DFT results

We ran DFT (r2SCAN) on InSb (indium monoantimonide) in No. 11 (remark: doubtful) and found that its density of states within about 0.2 eV of the Fermi level is 0.399 states/eV per atom, its mean Fermi velocity is 10.11 10⁵ m/s, its Drude plasma energy (mean over directions) is 7.703 eV and its resistivity times mean free path, ρλ (mean over directions) is 10.89 10⁻¹⁶ Ω m².

When hexagonal close-packed elemental magnesium (-2.4% strain applied along the [11-20] axis) is calculated with DFT (PBEsol), the density of states within about 0.2 eV of the Fermi level is 0.402 states/eV per atom, the mean Fermi velocity is 9.347 10⁵ m/s, the Drude plasma energy (mean over directions) is 7.705 eV, the resistivity times mean free path, ρλ (mean over directions) is 9.698 10⁻¹⁶ Ω m², the energy relative to the unstrained cell is 2.236 meV/atom and the uniaxial stress, positive in tension is -1.007 GPa.

We ran non-SCC DFTB (tight binding) on pyrite-type silicon(IV) oxide (external pressure of 1.5 GPa) and found that its volume is 7.0 Å³ per atom. In experiments on SiO2 (P3121) at ambient pressure, the volume is 12.58 Å³/atom (diffraction).

When Ni3C in R-3c (+1.2% biaxial strain in the (0001) plane) is calculated with DFT (r2SCAN), the lowest optical phonon at the zone centre (negative if imaginary) is 129.8 cm⁻¹.

When AlInSb2 in No. 115 is calculated with DFT (PBEsol), the lowest optical phonon at the zone centre (negative if imaginary) is 36.60 cm⁻¹.

When AsSb2Sc4Te in No. 65 is calculated with HISS, the density of states within about 0.2 eV of the Fermi level is 0.269 states/eV per atom.

When Cu3LiTe4Ti in No. 215 is calculated with hybrid DFT (HSE06), the theoretical band gap is 1.78 eV. Experiment gives it a band gap of 1.34 eV (powder, diffuse reflectance).

We ran DFT (r2SCAN) on PtAg3 in Pm-3m (+2% uniaxial strain along [001], other dimensions held) and found that its lowest optical phonon at the zone centre (negative if imaginary) is 103.8 cm⁻¹.

When O4Ra3Se2Sr3 in No. 2 (lattice parameters set to Ra3Sr3S2O4 values) is calculated with hybrid DFT (HSE06), the theoretical band gap is 2.84 eV.

We ran DFT (r2SCAN) on AuNiPb2 in No. 164 (ε_biax = -1.2% in the (10-10) plane) and found that its theoretical band gap is 0.00 eV.

When Ag2LaPd in No. 160 is calculated with DFT (r2SCAN), the density is 8.524 g/cm³, the mean distance to the nearest neighbour is 2.837 Å, the lattice constant a is 4.649 Å, the lattice constant c is 14.40 Å and the mean distance from the Ag site to its first shell of neighbours is 2.919 Å.

When CdInSbSe in R3m is calculated with PET-OMAD-S (machine-learned potential), the elastic constant C44 is 16.84 GPa, the Poisson's ratio (Hill average) is 0.309, the longitudinal speed of sound in a polycrystal is 3.506 km/s, the transverse speed of sound in a polycrystal is 1.843 km/s and the elastic Debye temperature is 194.3 K.

When Be5STe4 in No. 160 (ε_biax = -1% in the (10-10) plane) is calculated with SevenNet-l3i5 (machine-learned potential), the volume is 20.9 Å³ per atom.

We ran hybrid DFT (HSE06) on zincblende aluminium antimonide (+2% axial strain along [110] at fixed cross-section) and found that its lowest optical phonon at the zone centre (negative if imaginary) is 310.5 cm⁻¹.

When AsCu3S4 in No. 215 (-2% strain applied along the [110] axis) is calculated with HISS (remark: doubtful), the theoretical smallest direct gap is 1.433 eV. Experiment gives unstrained AsCu3S4 (Pmn21) a smallest direct gap of 1.44 eV (optical and photocurrent spectra).

We ran DFT (r2SCAN) on Ba2HgO2Br2 in C2/m (-1.2% uniaxial strain along [001]) (remark: without LO-TO splitting) and found that its highest zone-center phonon is 579 cm⁻¹.